Calculated properties

Task: estimate the r²SCAN result for NbRuIrCu in Pmmm, orthorhombic (biaxially strained by -1.2% in the (001) plane).
Answer: volume 14.0 Å^3/atom

Task: estimate the HSE06 result for Mn6SiGeC2 in I-42m, tetragonal (biaxially strained by +2% in the (001) plane) (remark: doubtful: it relaxed to a cell whose proportions differ from the given one's by over 8%).
Answer: volume 14.5 Å^3/atom

Task: estimate the PBEsol+DMFT result for Ta2NbS6 in P-31m, trigonal.
Answer: computed energy band gap 0.00 eV

Task: estimate the HSE06 result for NbWAl6 in Cmmm, orthorhombic (remark: doubtful: it includes the strain energy of another functional's geometry).
Answer: formation energy per atom -0.33 eV/atom

Q: What does HSEsol give for gamma-MoNi3 (biaxially strained by +0.8% in the (001) plane)?
A: The volume is 11.2 Å^3/atom.
Experimentally, unstrained MoNi3 (Pmmn) has a volume of 11.90 Å³/atom (diffraction).

Q: What does optPBE-vdW give for Ni2CuSn4 in R-3m, rhombohedral (cell parameters taken from Ni2AuSn4)?
A: The near-Fermi-level density of states (DOS, window half-width ≈ 0.2 eV) is 0.455 states/eV per atom.

Q: What does r²SCAN give for SrAg2Al3 in P6/mmm, hexagonal?
A: The single-crystal elastic constant C33 is 160.5 GPa, the single-crystal elastic constant C44 is 53.82 GPa, the Poisson's ratio νH in the Hill approximation is 0.229, the longitudinal acoustic velocity (polycrystalline average) is 5.204 km s⁻¹, the polycrystalline shear wave velocity is 3.086 km s⁻¹ and the θD from the mean sound velocity is 373.9 K.

Task: estimate the TM result for FeCoAs in P-62m.
Answer: formation energy per atom -0.22 eV/atom